Calculated properties

RhPd$_2$Te$_4$ [C2/m] / r²SCAN / volume: 22.9 Å³ per atom
SbTe$_5$ [P2/m] / r2SCAN+rVV10 / field gradient Vzz (Sb): 6.95 ×10²¹ V/m² / field gradient's asymmetry (Sb): 0.58 / quadrupole coupling size (Sb): 91.3 MHz / highest NQR line (Sb): 25.9 MHz
Ga$_4$ZnRh$_3$Ca$_2$ [P$\bar{4}$m2] / r²SCAN / electrons per atom (filled shells, Ga 4p): 2.4 / band centre from the Fermi level (filled shells, Ga 4p): -2.98 eV
BiK$_2$SbS$_4$ [P2/m] / HSE06 / computed least direct gap: 2.07 eV / computed band gap with spin-orbit coupling: 1.33 eV / computed least direct gap with spin-orbit coupling: 1.76 eV
Al$_2$Ba$_4$NaB$_8$O$_{18}$Br$_3$ [P4$_2$nm] / r²SCAN / volume: 14.3 Å³ per atom [measured: volume 13.98 Å³/atom (296 K, diffraction)]
Zr$_4$PN$_2$ [Cmcm] / r²SCAN / computed band gap: 0.00 eV
La3IrAu2 [C2/m] / r²SCAN / interband ε2 (3 eV): 10 / interband ε2 (5 eV): 7.7
Ag$_3$Gd$_3$Ge$_2$Si [P$\bar{6}$2m] / r²SCAN / nearest neighbours (Ag–Si): 2.74 Å / nearest neighbours (Ag–Ge): 2.77 Å / nearest neighbours (Gd–Si): 2.98 Å